NbMo4Pt2Al (space group P-4m2); r²SCAN+SOC; formation energy: -0.25 eV per atom
La₄Ti₃O₁₂ (space group R-3), +2.4% (11-20) biaxial strain, out-of-plane dimension fixed; mBEEF; calculated smallest direct gap: 3.465 eV [measured: unstrained La4Ti3O12 (R-3): band gap 3.95 eV (powder, diffuse reflectance onset)]
Au₆TeO₆ (space group R-3); PBEsol; lowest optical phonon at the zone centre (negative if imaginary): 47.08 cm⁻¹
Co5NiAl2 (space group I4/mmm); HSE06; density of states within about 0.4 eV of the Fermi level: 0.316 states/eV per atom; spin polarisation near the Fermi level: -14.16 %; shear modulus (Hill average): 43.14 GPa; Young's modulus (Hill average): 118.4 GPa; highest zone-centre vibration of the computed cell: 357.7 cm⁻¹; largest spin moment on one atom: 1.756 μB